tetragonal BaCa2LaIr (P4/mmm, #123); MACE-MPA-0 (machine-learned potential); bulk modulus B 30 GPa
tetragonal Hf4PdCu (P4/mmm, #123); SevenNet-0 (machine-learned potential) (remark: without LO-TO splitting); ω_max(Γ) 146 cm-1
cubic ordered ZnS0.25Se0.75 (P-43m, #215), at p = 6 GPa; PBEsol (remark: without LO-TO splitting); ω_max(Γ) 328 cm-1
In3AlAsSb3 (Cm); PBE0; calculated energy gap 0.91 eV
Sc2O3 (C2/m), on the lattice of Ga2O3; HSE06 (remark: doubtful: a control may not isolate what it is meant to, or may not be quite as described); calculated minimum direct band gap 4.783 eV [lab value: unstrained Sc2O3 (Ia-3): band gap 6.3 eV]
RbICl (P1), on the lattice of KICl; r2SCAN (remark: without LO-TO splitting); ω_max(Γ) 270 cm-1
Ga2AlBP4 (Amm2), -1.5% uniaxial strain along [010]; PBEsol (remark: without LO-TO splitting); ω_max(Γ) 629 cm-1
BeZnSeTe (R3m), +1.5% uniaxial strain along [1-100]; HSE06; calculated energy gap 2.33 eV
CsNaMg2As2 (P4mm); LDA; electron band mass 0.13 m₀
monoclinic Li2HgSiSSe3 (Cm, #8); r2SCAN; ΔH_f -0.88 eV per atom
HfSnTe4 (I-4); PBEsol; lowest zone-centre optic mode frequency (negative when imaginary) 26.37 cm-1
MgAu3 (I4/mmm); r2SCAN; theoretical density 14.76 g/cm3; avg. NN distance r_NN 2.896 angstrom; a 4.095 angstrom; cell parameter along the c axis 8.255 angstrom; mean distance between the magnesium site and the 12 closest atoms 2.903 angstrom
K3P (P63/mmc); TPSSh; calculated energy gap 0.75 eV
tetragonal BeHg3Te4 (P-4m2, #115); PET-MAD-S 1.6 (machine-learned potential); bulk modulus B 43 GPa
tetragonal TiNiPd2 (P4/mmm, #123), at p = 6 GPa; PET-OMat-S (machine-learned potential); lowest zone-centre optic mode frequency (negative when imaginary) 134.3 cm-1
hexagonal MoVP (P-62m, #189); r2SCAN; ΔH_f -0.61 eV per atom
orthorhombic SiO2 (Ibam, #72), -3.6% axial strain in the [100] direction; DD-RSH-CAM; calculated energy gap 10.84 eV [lab value: unstrained SiO2 (amorphous, fused silica): band gap 9.0 eV (298 K)]
tetragonal BaSrPt (I4mm, #107), same cell size and shape as BaSrCu; r2SCAN+rVV10 (remark: doubtful); mean carrier speed at the Fermi energy 2.965 10⁵ m/s
orthorhombic ordered RbBr0.75I0.25 (Cmmm, #65); GW (G0W0@HSE06); calculated energy gap 6.63 eV
orthorhombic ordered Ge0.25Si0.75 (Pmma, #51), +2% axial strain in the [100] direction; HSE06; calculated energy gap 0.87 eV
CaOBr (C2/m); PBEsol; lowest zone-centre optic mode frequency (negative when imaginary) 60.22 cm-1; average electronic part of the relative permittivity 3.143; isotropically averaged refractive index n(λ → ∞) 1.773
cubic NaAuTe (F-43m, #216); PBEsol; longitudinal sound speed in the polycrystalline material 2.578 km s⁻¹; transverse sound velocity v_t of the polycrystalline aggregate 0.711 km s⁻¹; Debye temperature Θ_D from the average sound velocity 82.43 K
BaSbO3 (R-3); r2SCAN; volume per atom 15.3 Å³ per atom
triclinic OsSi4As4 (P1, #1); HSE06; calculated energy gap 2.02 eV
monoclinic Mg2SnO4 (C2/m, #12); HSE06; calculated energy gap 4.39 eV
orthorhombic W2Co3Al (Cmmm, #65), -2.4% isotropic strain within the (001) plane; HSE06; calculated energy gap 0.00 eV
monoclinic InGa2Al3As4Sb2 (Cm, #8), [100] axis strained by +3%, remaining dimensions unchanged; HSE06; calculated minimum direct band gap 0.654 eV
FrNaHgS2 (I-4m2); r2SCAN (remark: doubtful); average electronic part of the relative permittivity 5.312; isotropically averaged refractive index n(λ → ∞) 2.305
rhombohedral Sr2FeAgO6 (R-3, #148); MVS; DOS within ~0.2 eV of E_F 0.330 states/eV per atom; DOS spin polarization near E_F -23.40 %; maximum local spin moment 2.961 Bohr magnetons
monoclinic Ga2Se2Te (C2/m, #12); PET-OMAD-S (machine-learned potential); volume per atom 23.9 Å³ per atom [lab value: Ga2Se2Te (I41md): volume 28.26 Å³/atom (diffraction)]
Ba3ZnN2O (P4/mmm); LAK (remark: doubtful: it includes the strain energy of another functional's geometry); ΔH_f -1.22 eV per atom
orthorhombic YIn2GaN4 (Pmm2, #25); r2SCAN+rVV10; volume per atom 14.9 Å³ per atom